First-principles data

Within MACE-MPA-0 (machine-learned potential), cubic Laves phase YAl₂ is found to have a cell volume per atom of 20.4 Å^3/atom.
When unstrained WO3 (P21/c) is measured, the volume is 13.22 Å³/atom (diffraction). Within DFT (PBEsol), ReO3-type WO₃ (uniaxial strain ε = -2% along [001]) is found to have a cell volume per atom of 13.6 Å^3/atom.
PtAgCuNi (space group Pmmm) was studied in DFT (PBEsol), where its cell volume per atom equals 13.3 Å^3/atom.
Within PET-OMAD-S (machine-learned potential), Cd₄Hg₂SSe₅ (space group P3m1) is found to have a cell volume per atom of 27.8 Å^3/atom.
Within rev-vdW-DF2, Pt₃SSe₅ (space group P3m1) is found to have a cell volume per atom of 20.1 Å^3/atom.
SnCdO₂ (space group Aem2) was studied in rev-vdW-DF2, where its cell volume per atom equals 15.6 Å^3/atom.
Within PBE+D3, AlBNP (space group P-6m2) (-0.75% biaxial strain in the (0001) plane) is found to have a cell volume per atom of 14.6 Å^3/atom.
Sc₂TaNbN₄ (space group P-6m2) (ordered P-6m2 structure with 20% unlike-atom pairs) was studied in PET-OMAD-S (machine-learned potential), where its cell volume per atom equals 10.7 Å^3/atom.
SnWO₅ (space group Pm) ((001) plane strained biaxially by +1.6%) was studied in DFT (PBEsol), where its cell volume per atom equals 14.0 Å^3/atom.
Experimentally, ZnGeN2 (Pna21) has a volume of 11.40 Å³/atom (diffraction). ZnGeN₂ (space group R-3m) was studied in DFT (PBEsol), where its cell volume per atom equals 9.5 Å^3/atom.
ScBi₂FeO₆ (space group R3) was studied in SevenNet-l3i5 (machine-learned potential), where its cell volume per atom equals 13.4 Å^3/atom.
Within SevenNet-l3i5+D3(BJ) (machine-learned potential), MgZnHgTe₃ (space group Imm2) ((001) plane strained biaxially by -1%) is found to have a cell volume per atom of 32.0 Å^3/atom.
Sr₂ZrPbO₆ (space group P4/mmm) was studied in r2SCAN meta-GGA, where its cell volume per atom equals 14.8 Å^3/atom.
Fe₆PtNi (space group P4/mmm) was studied in DFT (PBEsol), where its cell volume per atom equals 11.8 Å^3/atom.
Within DFT (PBE), In₂NP (space group R3m) is found to have a cell volume per atom of 21.0 Å^3/atom.
Within DFT (PBEsol), Sr₂PbTiO₆ (space group P4/mmm) is found to have a cell volume per atom of 13.4 Å^3/atom.
Cr₉FeSi₆ (space group I4/m) was studied in DFT (PBE), where its cell volume per atom equals 12.1 Å^3/atom.
EuBi₃ (space group P4/mmm) ((001) plane strained biaxially by -0.75%) was studied in r2SCAN meta-GGA, where its cell volume per atom equals 31.1 Å^3/atom.
Pb₄SSe₃ (space group Pmm2) was studied in r2SCAN+rVV10, where its cell volume per atom equals 28.4 Å^3/atom.
Measurements on WIr (Pmma) find a volume of 14.78 Å³/atom (diffraction). Within PET-OMAD-S (machine-learned potential), B19 WIr (space group Pmma) is found to have a cell volume per atom of 14.7 Å^3/atom.
SnSi₇ (space group P3m1) (uniaxial strain ε = +2.4% along [0001]) was studied in MACE-MPA-0 (machine-learned potential), where its cell volume per atom equals 22.5 Å^3/atom.
Within DFT-LDA, InCuS (space group Cmme) is found to have a cell volume per atom of 24.8 Å^3/atom.
Within PBE+D3(BJ), TaW₃S₈ (space group Pmm2) ((010) plane strained biaxially by +1%) is found to have a cell volume per atom of 18.0 Å^3/atom.
When unstrained CrSi2 (P6422) is measured, the volume is 12.02 Å³/atom (diffraction). Within PET-MAD-S 1.6 (machine-learned potential), hexagonal CrSi₂ (uniaxial strain ε = -1.2% along [0001]) is found to have a cell volume per atom of 11.6 Å^3/atom.
YTi₂TaO₈ (space group I-4m2) was studied in MACE-MPA-0 (machine-learned potential), where its cell volume per atom equals 12.7 Å^3/atom.
Within TPSS, PtNiAl₃ (space group P3m1) (at 16 gigapascals) is found to have a cell volume per atom of 13.6 Å^3/atom.
WRe₃S₄Te₄ (space group P3m1) was studied in rVV10, where its cell volume per atom equals 21.9 Å^3/atom.
Within SevenNet-0 (machine-learned potential), Pd6Si2Ge (space group P-62c) is found to have a cell volume per atom of 14.9 Å^3/atom.
Sn₂Ge₅Si (space group P3m1) was studied in GFN1-xTB (tight binding), where its cell volume per atom equals 25.9 Å^3/atom.
In the lab, CsCoCl3 (P63/mmc) shows a volume of 27.09 Å³/atom (diffraction). Within PET-OMat-S (machine-learned potential), CsCoCl3 (space group P63/mmc) is found to have a cell volume per atom of 28.5 Å^3/atom.
Within PBE+D3(BJ), RbSrBr2I (space group P4/mmm) is found to have a cell volume per atom of 44.6 Å^3/atom.
Ta₂VC₃ (space group Immm) ((100) plane strained biaxially by -2.4%) was studied in PET-MAD-S 1.6 (machine-learned potential), where its cell volume per atom equals 10.1 Å^3/atom.